Volume: calculated and measured

C6H9NO6 (Cc): calculated: r2SCAN+rVV10 8.25 Å³/atom | experiment: 8.66 Å³/atom (294 K, diffraction)
K8ThMo6O24 (P-1): calculated: r²SCAN 16.7 Å³/atom | experiment: 16.64 Å³/atom (293 K, diffraction)
Sb5O6(PO4) (P212121): calculated: r²SCAN 15.38 Å³/atom | experiment: 15.06 Å³/atom (diffraction)
CsCdP3O9 (Pnma): calculated: r²SCAN 16.42 Å³/atom | experiment: 16.21 Å³/atom (diffraction)